[PET-MAD-S 1.6 (machine-learned potential)] Cd6TeSe5 (space group P31m): lattice thermal conductivity (κxx + κyy + κzz)/3 at 300 K = 4.120 W m⁻¹ K⁻¹, κL perpendicular to c at 300 K = 3.929 W m⁻¹ K⁻¹, κL,c(300 K) = 4.502 W m⁻¹ K⁻¹, isotropic average of the lattice thermal conductivity tensor at 300 K in the absence of isotopic disorder = 4.164 W m⁻¹ K⁻¹
[r2SCAN meta-GGA] Mg3Zn2O5 (space group I4/mmm): lattice thermal conductivity (κxx + κyy + κzz)/3 at 300 K = 14.73 W m⁻¹ K⁻¹, κL perpendicular to c at 300 K = 16.25 W m⁻¹ K⁻¹, isotropic average of the lattice thermal conductivity tensor at 300 K in the absence of isotopic disorder = 15.07 W m⁻¹ K⁻¹
[PET-OMAD-S (machine-learned potential)] 4H-SiC: lattice thermal conductivity (κxx + κyy + κzz)/3 at 300 K = 406.6 W m⁻¹ K⁻¹, κL perpendicular to c at 300 K = 438.7 W m⁻¹ K⁻¹, κL,c(300 K) = 342.3 W m⁻¹ K⁻¹, isotropic average of the lattice thermal conductivity tensor at 300 K in the absence of isotopic disorder = 458.0 W m⁻¹ K⁻¹ [measured: thermal conductivity = 4.9 W/(cm K), or 490 W/(m K) (4H, very high purity, lightly n-type), thermal conductivity = 4.8 W/(cm K) (4H, single crystal, 5e+15 carriers per cm³, in the basal plane, 298 K, n-type, steady-state temperature difference), thermal conductivity = 345 W/(m K) (4H, single crystal, along c, 300 K, semi-insulating)]
[r2SCAN meta-GGA] Zn2MgO3 (space group I-4m2), at 6 GPa: lattice thermal conductivity (κxx + κyy + κzz)/3 at 300 K = 33.92 W m⁻¹ K⁻¹, κL perpendicular to c at 300 K = 37.31 W m⁻¹ K⁻¹, isotropic average of the lattice thermal conductivity tensor at 300 K in the absence of isotopic disorder = 36.96 W m⁻¹ K⁻¹
[PET-OMAD-S+D3(BJ) (machine-learned potential)] Hf3SiO8 (space group P-43m): lattice thermal conductivity (κxx + κyy + κzz)/3 at 300 K = 7.939 W m⁻¹ K⁻¹, isotropic average of the lattice thermal conductivity tensor at 300 K in the absence of isotopic disorder = 7.970 W m⁻¹ K⁻¹
[PET-OMat-S+D3(BJ) (machine-learned potential)] ε-InSe (space group P-6m2): lattice thermal conductivity (κxx + κyy + κzz)/3 at 300 K = 6.926 W m⁻¹ K⁻¹, κL perpendicular to c at 300 K = 9.778 W m⁻¹ K⁻¹, κL,c(300 K) = 1.223 W m⁻¹ K⁻¹, isotropic average of the lattice thermal conductivity tensor at 300 K in the absence of isotopic disorder = 7.050 W m⁻¹ K⁻¹ [measured: InSe (γ, R3m): thermal conductivity = 1.74 W/(m K) (along c), thermal conductivity = 8.5 W/(m K) (in the basal plane)]
[PET-OMAD-S (machine-learned potential)] ordered Mg0.75Zn0.25O (space group C2/m), -0.75% biaxial strain in the (100) plane: lattice thermal conductivity (κxx + κyy + κzz)/3 at 300 K = 13.20 W m⁻¹ K⁻¹, isotropic average of the lattice thermal conductivity tensor at 300 K in the absence of isotopic disorder = 13.74 W m⁻¹ K⁻¹
[PET-MAD-S 1.6 (machine-learned potential)] Ruddlesden-Popper ZrBa2O4: lattice thermal conductivity (κxx + κyy + κzz)/3 at 300 K = 4.103 W m⁻¹ K⁻¹, κL perpendicular to c at 300 K = 4.661 W m⁻¹ K⁻¹, κL,c(300 K) = 2.987 W m⁻¹ K⁻¹, isotropic average of the lattice thermal conductivity tensor at 300 K in the absence of isotopic disorder = 4.119 W m⁻¹ K⁻¹
[PET-OMat-S (machine-learned potential)] ordered Sn0.125Ge0.875 (space group I-42m): lattice thermal conductivity (κxx + κyy + κzz)/3 at 300 K = 22.34 W m⁻¹ K⁻¹, κL perpendicular to c at 300 K = 23.13 W m⁻¹ K⁻¹, κL,c(300 K) = 20.77 W m⁻¹ K⁻¹, isotropic average of the lattice thermal conductivity tensor at 300 K in the absence of isotopic disorder = 24.11 W m⁻¹ K⁻¹ [measured: Sn0.125Ge0.875 (alloy, Fd-3m): thermal conductivity = 5.2 W/(m K) (film, 700 nm, 295 K, Raman thermometry)]
[PET-OMAD-S+D3(BJ) (machine-learned potential)] ordered Si0.25Ge0.75C (space group P-43m): lattice thermal conductivity (κxx + κyy + κzz)/3 at 300 K = 185.2 W m⁻¹ K⁻¹, isotropic average of the lattice thermal conductivity tensor at 300 K in the absence of isotopic disorder = 320.7 W m⁻¹ K⁻¹
[r²SCAN+rVV10] r-BN, at 3 GPa (remark: doubtful: two programs disagree under rev-vdW-DF2): lattice thermal conductivity (κxx + κyy + κzz)/3 at 300 K = 339.4 W m⁻¹ K⁻¹, κL perpendicular to c at 300 K = 497.4 W m⁻¹ K⁻¹ [measured: BN (F-43m) at ambient pressure: thermal conductivity = 760 W/(m K) (300 K); BN (h-BN, P63/mmc) at ambient pressure: thermal conductivity = 390 W/(m K) (in the basal plane, 298 K)]
[DFT (PBEsol)] InGeSb (space group R-3m) (remark: doubtful: two programs disagree under PBEsol; metallic, and in good metals electrons carry most of the heat; the lattice part leaves out scattering by electrons, so may be too high): lattice thermal conductivity (κxx + κyy + κzz)/3 at 300 K = 4.997 W m⁻¹ K⁻¹, κL,c(300 K) = 4.679 W m⁻¹ K⁻¹
[PET-OMat-S (machine-learned potential)] layered hexagonal MoMgN2, -1% uniaxial strain along [0001]: lattice thermal conductivity (κxx + κyy + κzz)/3 at 300 K = 54.15 W m⁻¹ K⁻¹, κL perpendicular to c at 300 K = 66.92 W m⁻¹ K⁻¹, κL,c(300 K) = 28.61 W m⁻¹ K⁻¹, isotropic average of the lattice thermal conductivity tensor at 300 K in the absence of isotopic disorder = 65.80 W m⁻¹ K⁻¹
[PET-MAD-S 1.6+D3(BJ) (machine-learned potential)] BeSe (space group P4/nmm): lattice thermal conductivity (κxx + κyy + κzz)/3 at 300 K = 30.62 W m⁻¹ K⁻¹, κL perpendicular to c at 300 K = 45.20 W m⁻¹ K⁻¹, κL,c(300 K) = 1.446 W m⁻¹ K⁻¹, isotropic average of the lattice thermal conductivity tensor at 300 K in the absence of isotopic disorder = 33.70 W m⁻¹ K⁻¹
[PET-OMat-S (machine-learned potential)] Mg2OS (space group Pmmn), at 2 GPa: lattice thermal conductivity (κxx + κyy + κzz)/3 at 300 K = 8.903 W m⁻¹ K⁻¹, isotropic average of the lattice thermal conductivity tensor at 300 K in the absence of isotopic disorder = 9.177 W m⁻¹ K⁻¹
[PET-MAD-S 1.6 (machine-learned potential)] ordered Na0.5Li0.5AlO2 (space group R-3m), 2 + 2 superlattice: lattice thermal conductivity (κxx + κyy + κzz)/3 at 300 K = 16.41 W m⁻¹ K⁻¹, κL perpendicular to c at 300 K = 22.26 W m⁻¹ K⁻¹, κL,c(300 K) = 4.731 W m⁻¹ K⁻¹, isotropic average of the lattice thermal conductivity tensor at 300 K in the absence of isotopic disorder = 16.74 W m⁻¹ K⁻¹